| crystal | symmetry | system | theory | remark | result | experimental value |
|---|---|---|---|---|---|---|
| CoNi3GeSi3 | R3 | -1.5% biaxial strain in the (0001) plane | HSE06 hybrid DFT | - | average volume per atom 11.0 A^3/atom | - |
| Nd$_2$MnReGa$_2$ | P$\bar{4}$m2, No. 115 | - | PET-OMat-S (machine-learned potential) | - | single-crystal elastic constant C44 12.15 GPa; Hill-averaged Poisson ratio 0.357; polycrystalline longitudinal elastic wave velocity v$_l$ 3.412 km s⁻¹; v$_t$ (polycrystal) 1.607 km s⁻¹; Θ$_D$ (elastic) 192.5 K | - |
| BaSrYSbO6 | I-4 | - | PET-OMAD-S (machine-learned potential) | - | average volume per atom 14.4 A^3/atom | - |
| CoRhAl | P3m1, No. 156 | - | r2SCAN meta-GGA | - | DOS near E$_F$ (about ±0.2 eV) 0.723 states/eV per atom; spin polarization near the Fermi level -27.80 %; max. atomic spin moment m$_s$ 2.191 μB | - |
| CdY2Cu2 | P4/mbm | - | DFT (PBEsol) | - | enthalpy of formation -0.31 eV per atom | - |
| Hg$_4$SeS | R$\bar{3}$m, No. 166 | lattice parameters set to In$_4$SeS values | HSE06 hybrid DFT | - | DOS near E$_F$ (about ±0.4 eV) 0.295 states/eV per atom | - |
| C$_8$H$_8$O$_2$Te$_2$ | P$\bar{1}$, No. 2 | at 6 gigapascals | HSE06+D3(BJ) | - | calculated band gap E$_g$ 0.00 eV | - |
| stannite-type Cu$_2$CdGeTe$_4$ | - | uniaxial strain ε = -1% along [001] | PET-OMat-S (machine-learned potential) | - | strain energy 0.266 meV per atom; uniaxial stress (tension positive) -0.294 GPa | - |
| FeCo$_2$Ir$_2$ZnGa$_2$ | P4mm, No. 99 | - | HSE06 hybrid DFT | - | net spin moment 0.78 Bohr magnetons per atom | - |
| PbHgSSe | P3m1, No. 156 | - | DFT (PBEsol) | - | cell parameter a 4.203 Å; c lattice constant 8.134 Å; theoretical density 6.923 g/cc; average nearest-neighbour interatomic distance 2.668 Å | - |
| Ba$_2$Mg$_6$Si$_2$Ge | Ima2, No. 46 | - | r2SCAN meta-GGA | - | average volume per atom 26.0 A^3/atom | - |
| CdTaNi$_2$ | P4/mmm, No. 123 | - | HSE06 hybrid DFT | - | calculated band gap E$_g$ 0.00 eV | - |
| C$_2$H$_8$CoN$_2$O$_4$Te$_2$ | P2$_1$/c, No. 14 | at 8 gigapascals | r2SCAN meta-GGA | - | net spin moment 0.16 Bohr magnetons per atom | - |
| Cu2SnAs2 | I-42d | - | HSE06 hybrid DFT | - | calculated band gap E$_g$ 0.00 eV | - |
| C$_5$H$_5$FIN | P2$_1$/m, No. 11 | at 1.5 gigapascals | rVV10 | doubtful | electron effective mass 1.44 m0 | - |
| BaTi2PbO6 | P4/mmm | - | DFT-LDA | doubtful: it includes the strain energy of another functional's geometry | enthalpy of formation -3.18 eV per atom | - |
| Na2TlNbO4 | I-42m | -1% biaxial strain in the (110) plane | DD-RSH-CAM | - | calculated band gap E$_g$ 5.66 eV | - |
| SrSn$_2$Se$_3$ | Immm, No. 71 | - | DFT (PBEsol) | - | bulk modulus 52 GPa | - |
| ZrRuCoGe | F$\bar{4}$3m, No. 216 | - | DFT (PBEsol) | - | net spin moment 0.25 Bohr magnetons per atom | - |
| Cd$_5$PbS$_3$Se$_3$ | P3m1, No. 156 | lattice parameters set to Cd$_5$HgS$_3$Se$_3$ values | PBEsol+D3(BJ) | - | direction-averaged hole mass m$_h$ (harmonic mean) 1.687 m0 | - |
| C2H12N12O4 | C2/c | at 4 GPa | rVV10 | - | average volume per atom 8.2 A^3/atom | C2H12N12O4 (C2/c) at ambient pressure: volume 9.21 Å³/atom (173 K, diffraction) |
| Mg$_2$Hg$_3$Te$_5$ | I$\bar{4}$m2, No. 119 | ε$_{biax}$ = +1.6% in the (001) plane, all other strains zero | HSE06 hybrid DFT | - | calculated band gap E$_g$ 0.96 eV | - |
| Ag$_2$SbGaSe$_4$ | Ama2, No. 40 | - | r2SCAN meta-GGA | - | average volume per atom 27.8 A^3/atom | - |
| ScGe$_2$SbTe$_5$ | P3m1, No. 156 | at 2 gigapascals | TASK | doubtful: the gap is so narrow that the bands may be inverted | electron effective mass 0.08 m0 | - |